{"compound": "BeMn16Ca7As16", "space_group": "Pm", "system": "(010) slab", "method": "DFT-r2SCAN", "specific surface energy [J/m2]": 0.90}
{"compound": "calcium-ferrite-type CaGa2O4", "space_group": "Pnma", "system": "(100) surface", "method": "DFT-r2SCAN", "ionization potential (IP) [eV]": 4.36}
{"compound": "LiZnGaS3", "space_group": "Cm", "method": "r²SCAN+rVV10", "compression modulus [GPa]": 60}
{"compound": "NiSc", "space_group": "Pm-3m", "measured": "formation enthalpy -89.3 kJ/mol (give or take 0.024, by direct synthesis calorimetry)", "method": "DFT-r2SCAN", "heat of formation [eV/atom]": -0.46}
{"compound": "InNi6CaN2", "space_group": "Fm-3m", "system": "(110) slab, no spin", "method": "DFT-r2SCAN", "specific surface energy [J/m2]": 1.16}
{"compound": "CsLi2Bi", "space_group": "Pmmn", "method": "r²SCAN+rVV10", "compression modulus [GPa]": 16}
{"compound": "CoMn3", "space_group": "P4/mmm", "system": "(110) slab", "method": "DFT-r2SCAN", "specific surface energy [J/m2]": 1.89}
{"compound": "bismuth iron garnet (Bi3Fe5O12)", "method": "r²SCAN+rVV10", "ρ_calc [g/cm³]": 7.38, "energy relative to the most stable decomposition products [meV per atom]": 7, "cohesive energy of the solid [eV/atom]": 4.91}
{"compound": "CoZrSi", "space_group": "Pnma", "system": "(112) slab", "method": "DFT-r2SCAN", "work function Φ [eV]": 4.05}
{"compound": "WTc3C2", "space_group": "P-6m2", "method": "DFT-r2SCAN", "cell volume per atom [Å³ per atom]": 11.6}
{"compound": "Sn2GaNi20B6", "space_group": "Fm-3m", "system": "(100) slab, no spin", "method": "DFT-r2SCAN", "specific surface energy [J/m2]": 2.24}
{"compound": "titanium ditelluride", "space_group": "R-3m", "method": "r²SCAN+rVV10", "magnetic moment per atom [μB/atom]": 0.00}
{"compound": "K12(AsO5)(AsO4)3", "space_group": "P1", "method": "DFT-HSE06", "calculated E_g (direct) [eV]": 4.70, "bandgap calculated with spin–orbit coupling (SOC) [eV]": 4.70}
{"compound": "Fe15Pd44P", "space_group": "P4/m", "method": "DFT-r2SCAN", "heat of formation [eV/atom]": -0.16}
{"compound": "Lu3GeV7WO24", "space_group": "P1", "method": "DFT-HSE06", "remark": "the magnetic order is undecided", "largest atomic magnetic moment [Bohr magnetons]": 1.49, "volume magnetization μ_0M [T]": 0.17, "energetic preference for ferromagnetism over the lowest-lying alternative ordering [meV per magnetic atom]": 0.0}
{"compound": "In4Pd25Mo3", "space_group": "P4mm", "method": "DFT-r2SCAN", "magnetic moment per atom [μB/atom]": 0.00}